{"formula": "defect chalcopyrite HgGa₂S₄", "xc": "PET-OMat-S (machine-learned potential)", "incompressibility [GPa]": 37, "expt.": "bulk modulus 48.1 GPa (defect chalcopyrite, powder, high-pressure experiment)"}
{"formula": "ordered In₀.₅Al₀.₅P₀.₅Sb₀.₃₇₅As₀.₁₂₅", "sg": "#160", "xc": "PET-MAD-S 1.6 (machine-learned potential)", "lowest Γ-point phonon frequency excluding acoustic modes (imaginary reported as negative) [1/cm]": 41.40}